Simulation summary

| formula | space group | system | experiment | theory | remark | result |
|---|---|---|---|---|---|---|
| Si$_{10}$TaV$_2$W$_2$ | I4/mmm | Ge substitutional on Si (Ge$_{\mathrm{Si}}$) (next to 5 Si, 4 V and 1 W), x_Ge = 5% | - | r²SCAN | - | a 3.193 Å; c lattice constant 39.39 Å; mean dopant–neighbour distance over the 10 closest atoms 2.609 Å; relative change in mean atomic volume 0.663 % |
| L12 Co$_3$Ta | - | vanadium substitutional on Ta, substitution level 1/8 | - | r²SCAN | - | a 3.586 Å; mean dopant–neighbour distance over the 12 closest atoms 2.489 Å; relative change in mean atomic volume -1.186 % |
| BaSi$_2$ | P6/mmm | - | a = 4.39, c = 4.83 Å (diffraction) | r²SCAN | - | a 4.107 Å; c lattice constant 5.128 Å |
| Sc$_3$Se$_2$Te$_2$ | C2/m | - | - | r²SCAN | - | a 13.08 Å; b-axis length 3.927 Å; c lattice constant 7.020 Å; ρ$_{calc}$ 5.109 g/cc; ⟨d$_{NN}$⟩ 2.785 Å; conventional-cell β 98.93 degrees |
| ordered Mg$_{0.2}$Cd$_{0.8}$Se$_{0.4}$Te$_{0.6}$ | Cm | - | - | r²SCAN | - | a 7.803 Å; b-axis length 4.505 Å; c lattice constant 18.56 Å |
| TaSn2PtSe8 | P3m1 | Ga substituting for Sn (site 2 of 2), 12.5% Ga | - | r²SCAN+rVV10 | - | a 3.700 Å; c lattice constant 24.15 Å; mean dopant–neighbour distance over the 6 closest atoms 2.601 Å; relative change in mean atomic volume -1.229 % |
| AlB2-type Si$_2$Y | - | - | a = 3.83, c = 4.14 Å (diffraction) | r²SCAN | - | a 4.079 Å; c lattice constant 3.984 Å |
| Be$_3$Cd$_2$Se$_7$Zn$_2$ | Cm | Te substitutional on Se (TeSe) (site 2 of 7), substitution level 1/21 | - | r²SCAN | - | a 6.832 Å; b-axis length 3.945 Å; c lattice constant 23.14 Å; mean dopant–neighbour distance over the 4 closest atoms 2.527 Å; relative change in mean atomic volume 1.156 % |
| Ni$_2$Te$_3$V | P2$_1$/m | - | - | r²SCAN+D3(BJ) | - | a 7.384 Å; b-axis length 3.652 Å; c lattice constant 9.985 Å; ρ$_{calc}$ 7.137 g/cc; ⟨d$_{NN}$⟩ 2.493 Å; conventional-cell β 107.7 degrees |
| FeGaSe$_8$V$_3$ | R3m | - | - | r²SCAN | - | a 7.202 Å; c lattice constant 17.39 Å |
| Föppl-structure LiO | - | Zn substitutional on Li (ZnLi) (site 1 of 2), substitution level 1/36 | - | HSE | - | a 3.120 Å; c lattice constant 7.702 Å; mean dopant–neighbour distance over the 6 closest atoms 2.132 Å; relative change in mean atomic volume 1.353 % |
| CaMg$_2$S$_3$ | P$\bar{3}$m1 | - | - | r²SCAN | - | a 3.796 Å; c lattice constant 9.309 Å |
| O$_4$TaTb | C2/c | - | b = 11.019 Å (single crystal, 300 K, single-crystal X-ray diffraction, on the paper's own axes) | GGA-PBEsol | - | a 6.961 Å; b-axis length 10.94 Å; c lattice constant 5.062 Å; ρ$_{calc}$ 9.119 g/cc; ⟨d$_{NN}$⟩ 1.964 Å; conventional-cell β 130.3 degrees |
| ordered Ba$_{0.875}$Ca$_{0.125}$ | Fm$\bar{3}$m | La substitutional on Ca (LaCa), substitution level 1/4 | - | r²SCAN | - | a 12.61 Å; mean dopant–neighbour distance over the 12 closest atoms 4.417 Å; relative change in mean atomic volume -1.262 % |
| BrISc | P2$_1$/m | Se substitutional on Br (SeBr), substitution level 1/8 | - | r²SCAN+D3(BJ) | - | a 6.745 Å; b-axis length 3.900 Å; c lattice constant 6.836 Å; mean dopant–neighbour distance over the 3 closest atoms 2.609 Å; relative change in mean atomic volume 0.293 % |
| Ba$_2$CaS$_3$ | Immm | - | - | HSE | - | a 4.338 Å; b-axis length 6.236 Å; c lattice constant 13.15 Å; ρ$_{calc}$ 3.837 g/cc; ⟨d$_{NN}$⟩ 3.014 Å; minimum interatomic distance 2.937 Å |
| IrNi$_3$Sc$_2$ | R$\bar{3}$m | La substitutional on Sc (LaSc), substitution level 1/8 | - | GGA-PBEsol | - | a 4.863 Å; c lattice constant 12.55 Å; mean dopant–neighbour distance over the 16 closest atoms 3.002 Å; relative change in mean atomic volume 2.405 % |
| BeHgZn2Te4 | #82 | Zn-site In (InZn) (site 2 of 2), site fraction 1/10 | - | r²SCAN | - | a 6.145 Å; c lattice constant 12.30 Å; mean dopant–neighbour distance over the 4 closest atoms 2.860 Å; relative change in mean atomic volume 2.046 % |
| Ge$_3$Nb$_2$Zr$_3$ | P6$_3$/mcm | Ga substitutional on Ge (GaGe), substitution level 1/12 | - | r²SCAN | - | a 7.945 Å; c lattice constant 5.447 Å; mean dopant–neighbour distance over the 11 closest atoms 2.890 Å; relative change in mean atomic volume 0.101 % |
| ScZn$_2$Zr | Fm$\bar{3}$m | - | - | r²SCAN | - | a 6.648 Å |
| Ga$_2$InP$_2$Sb | Imm2 | Ge substitutional on P (GeP) (next to 4 Ga), substitution level 1/10 | - | r²SCAN | - | a 4.023 Å; b-axis length 4.146 Å; c lattice constant 17.88 Å; mean dopant–neighbour distance over the 4 closest atoms 2.446 Å; relative change in mean atomic volume 0.611 % |
| Ge$_6$SSe$_3$Te$_2$ | P1 | Bi substitutional on Te (BiTe) (site 2 of 2), substitution level 1/8 | - | GGA-PBEsol | doubtful: the cells may differ in a second way, such as a distortion that only some of them made, so their differences needn't come from the stated change | a 4.009 Å; b-axis length 8.009 Å; c lattice constant 8.948 Å; mean dopant–neighbour distance over the 6 closest atoms 2.925 Å; relative change in mean atomic volume -0.098 % |
| Rb2AgNbS4 | Fddd | - | a = 5.931 Å (on the paper's own axes) | r²SCAN | - | a 5.939 Å; b-axis length 13.71 Å; c lattice constant 23.70 Å; ρ$_{calc}$ 3.441 g/cc; ⟨d$_{NN}$⟩ 2.619 Å; minimum interatomic distance 2.295 Å |
| Ga$_6$S$_2$Se$_3$ | C2/m | - | - | GGA-PBEsol | - | a 6.522 Å; b-axis length 3.751 Å; c lattice constant 17.52 Å; ρ$_{calc}$ 5.617 g/cc; ⟨d$_{NN}$⟩ 2.629 Å; mean bond length at the Se site for 6-fold coordination 2.707 Å |